First-principles data

formula; space group; system; theory; remark; result; observed
T2-Mo5B2Si; -; under 10 GPa; AM05; -; calculated band gap 0.0 eV; Mo5B2Si (Mo5B2Si type (T2 phase), I4/mcm) at ambient pressure: band gap 0 eV (a metal, no gap)
orthorhombic BaPbZr2O6; Amm2; (100) biaxial strain, ε = -2%; GLLB-SC; -; electron effective mass 0.80 electron masses; -
AlBN2; C2/m; -; r2SCAN+rVV10; -; calculated smallest direct gap 3.446 eV; -
Pd2HgMgO4; C2/m; -; MACE-MPA-0 (machine-learned potential); -; lowest optical phonon at the zone centre (negative if imaginary) 66.37 cm⁻¹; -
hexagonal MoVS4; P-6m2; (0001) plane strained biaxially by +1.5%, remaining dimensions unchanged; PBE+D3(BJ); -; "mean distance to the nearest neighbour 2.384 Å; shortest distance from Mo to its first shell of neighbours 2.408 Å; longest distance from Mo to its first shell of neighbours 2.408 Å"; -
trigonal ordered TaS0.5Se1.5; P3m1; -; PBE+D3(BJ); -; "density 8.602 g/cm³; mean distance to the nearest neighbour 2.552 Å; lattice constant a 3.393 Å; lattice constant c 12.21 Å; mean distance from the Ta site to its 6 nearest neighbours 2.563 Å"; -
InNbO4; P2/c; -; HSE06@PBE; -; calculated smallest direct gap 5.368 eV; -
cubic Pt; Fm-3m; -; DFT-PBEsol; -; "lattice constant a 3.919 Å; density 21.52 g/cm³; mean distance to the nearest neighbour 2.771 Å"; a = 3.92 Å (cubic), density 21.5 g/cm³ (native platinum)
tetragonal TiNi15Al4; P4/mmm; (110) biaxial strain, ε = -0.75%; DFT-PBEsol; doubtful; density of states within about 0.4 eV of the Fermi level 0.786 states/eV per atom; -
orthorhombic Zn2Pd3; Fmmm; -; DFT-r2SCAN; -; density of states within about 0.4 eV of the Fermi level 0.281 states/eV per atom; -
rhombohedral ZrTaSiN; R3m; -; MACE-MPA-0 (machine-learned potential); without LO-TO splitting; highest zone-center phonon 343 cm⁻¹; -
trigonal Mg2Hg3Zn3S8; P3m1; (0001) biaxial strain, ε = +2%; HSE06@PBE; -; calculated smallest direct gap 1.306 eV; -
tetragonal PbSrNb2O6; P4/mmm; (001) biaxial strain, ε = -2.4%; PET-OMAD-S (machine-learned potential); -; "energy relative to the unstrained cell 19.34 meV/atom; mean in-plane stress, positive in tension -10.60 GPa"; -
rhombohedral Si2CGe; R3m; (0001) biaxial strain, ε = -1%; DFT-PBE; -; volume 15 Å³ per atom; -
orthorhombic AlCoPtNi; Pmmm; uniaxially strained by +2% along [001], zero transverse strain; DFT (LDA); -; magnetic moment 0.4 μB per atom; -
orthorhombic Li2CoCl4; Cmmm; uniaxially strained by +1.6% along [100], zero transverse strain; PBE0; -; magnetic moment 0.4 μB per atom; unstrained Li2CoCl4 (Cmmm): saturation moment per atom 0.34 μB (powder, in a saturating field, 2.5 K, SQUID magnetisation at 70 kOe)
hexagonal MgSnO2; P-6m2; fixed MgZnO2 cell; DFT-PBE; -; "mean distance to the nearest neighbour 2.027 Å; mean distance from the Sn site to its 5 nearest neighbours 2.085 Å"; -
tetragonal KLaZr2O6; I-42m; -; DFT-HSE06; -; calculated smallest direct gap 5.261 eV; -
tetragonal ordered Zr0.5Ti0.5C; P4/mmm; -; DFT-PBEsol; -; "density of states within about 0.2 eV of the Fermi level 0.160 states/eV per atom; mean Fermi velocity 4.976 10⁵ m/s"; -
monoclinic Al2TaNbO8; Cm; uniaxially strained by -4.5% along [010], zero transverse strain; SevenNet-l3i5 (machine-learned potential); -; "energy relative to the unstrained cell 25.88 meV/atom; uniaxial stress, positive in tension -15.72 GPa"; -
monoclinic Y6InGaN8; C2/m; -; DFT (LDA); -; hole mass (harmonic mean over directions) 0.677 m_e; -
Ga2PAs; Cm; -; PBEsol+D3; -; volume 21 Å³ per atom; -
tetragonal NaAgCl2; P4/mmm; -; DFT-PBE; -; "hole mass (harmonic mean over directions) 0.737 m_e; shear modulus (Hill average) 11.28 GPa; Young's modulus (Hill average) 30.37 GPa; elastic constant C11 46.88 GPa; elastic constant C12 27.61 GPa"; -
Mo2SSe3; P-3m1; +1.5% biaxial strain in the (0001) plane, other dimensions held; GFN1-xTB (tight binding); doubtful: it relaxed to a cell whose proportions differ from the given one's by over 8%; "hole mass (harmonic mean over directions) 1.130 m_e; energy relative to the unstrained cell 4.441 meV/atom; mean in-plane stress, positive in tension 2.342 GPa"; -
TiNbAlC; P-3m1; +1.2% uniaxial strain along [0001]; DFT-r2SCAN; -; calculated band gap 0.0 eV; -
TiSe2; -; nanosheet; DFT-PBE; -; work function 5.5 eV; -
cubic RuCoGa2; Fm-3m; -; DFT-PBEsol; -; "lattice constant a 5.847 Å; density 9.951 g/cm³; mean distance to the nearest neighbour 2.532 Å"; -
orthorhombic ordered W0.5Mo0.5O3; Cmm2; starting from Cmm2 polymorph 1; DFT-PBEsol; doubtful; electron effective mass 0.39 electron masses; -
monoclinic Cd3TeO6; P21/c; (001) plane strained biaxially by +2%, remaining dimensions unchanged; RPBE; -; calculated smallest direct gap 0.465 eV; -
trigonal Ho2O2Te; P-3m1; fixed Ho2O2Se cell; DFT-PBEsol; -; magnetic moment 1.6 μB per atom; -
rhombohedral NiFe; R-3m; (0001) biaxial strain, ε = +1.5%; DFT-PBE; -; magnetic moment 1.6 μB per atom; unstrained NiFe (alloy, Fm-3m): saturation moment per atom 1.64 μB (magnetic induction)
monoclinic In2Ga2SbAs3; Pm; -; MACE-MPA-0+D3(BJ) (machine-learned potential); -; lowest optical phonon at the zone centre (negative if imaginary) 48.50 cm⁻¹; -